DFT results

| Formula | Space group | Case | Functional | Remark | Computed smallest direct gap [eV] | expt. |
|---|---|---|---|---|---|---|
| orthorhombic lanthanum scandate | Pnma | uniaxial [001] strain of +1.5% | PBEsol | - | 3.857 | unstrained LaScO3 (Pnma): band gap 6.0 eV (onset of optical conductivity) |
| LaOCl (lanthanum oxychloride) | P4/nmm | - | HSE06@PBE | - | 6.046 | - |
| Ga₂AlAs₃ | P3m1 | - | HSE06@PBE | - | 1.560 | - |
| Mg₃ZnO₄ | R3̄m | uniaxial [0001] strain of -0.5% | r2SCAN | - | 3.878 | - |
| Cd₃STe₂ | I4̄m2 | -1% equibiaxial strain in (100) | HSE06 | - | 1.340 | - |
| AgBiO2 | P4mm | - | revPBE | doubtful: the gap is so narrow that the bands may be crossed or inverted | 0.669 | - |
| YInGa₄Al₂N₈ | Cm | - | PBE | - | 1.819 | - |
| LaYAl2O6 | R32 | +2.4% biaxial strain in the (0001) plane | PBE0@PBE | - | 7.398 | - |